Computed values

We ran vdW-DF2 on LiNiO6I(11-20) surface [P312, no. 149] (9.9 Å slab) and found that its EA is 7.4 eV. In the lab, AgBr (Fm-3m) shows an electron affinity of 3.5 eV. When rock-salt AgBr(001) surface [Fm-3m, no. 225] (5.8 Å slab) is calculated with DFT (PBE), the EA is 4.5 eV. When the (11-20) surface of Ba2ScTaS6 [R-3] (14.1 Å film) is calculated with DFT (PBE), the EA is 4.9 eV. We ran DFT-LDA on a 2D form of HfZrSnSe6 [Cm, no. 8] (layer number N = 1) and found that its EA is 5.7 eV. Experimentally, InSb (cubic, F-43m) has an electron affinity of 4.59 eV. When wurtzite InSb(11-20) surface [P6_3mc, no. 186] (4.5 Å slab) is calculated with DFT-LDA, the EA is 3.9 eV. We ran PBE+D3(BJ) on a 2D form of ordered GaSe0.5S0.5 [P-3m1, no. 164] (layer number N = 1) (remark: doubtful) and found that its EA is 3.7 eV. As measured, the (100) surface of Ga2O3 (C2/m) has an electron affinity of 4 eV (single crystal, (100) face, photoemission spectroscopy). We ran PBEsol+D3(BJ) on monoclinic Ga2O3(100) surface (11.9 Å slab) and found that its EA is 4.9 eV. When a 2D form of BiSbSeTe2 [R3m, no. 160] (layer number N = 1) is calculated with r2SCAN+rVV10 (remark: doubtful), the EA is 4.6 eV. When the (100) surface of SnMgO2 [P4/nmm] (9.3 Å film) is calculated with PBE+D3, the EA is 3.9 eV. We ran DFT-LDA on a 2D form of ordered MoSSe0.5Te0.5 [Cm, no. 8] (2L) (remark: doubtful) and found that its EA is 3.8 eV. When the (11-20) surface of Ga2NAs [P3m1] (5.4 Å film) is calculated with DFT-LDA, the EA is 4.7 eV. We ran PBE0@PBE on the (10-11) surface of Li2SnN2 [P-3m1] (7.6 Å film) and found that its EA is 2.2 eV.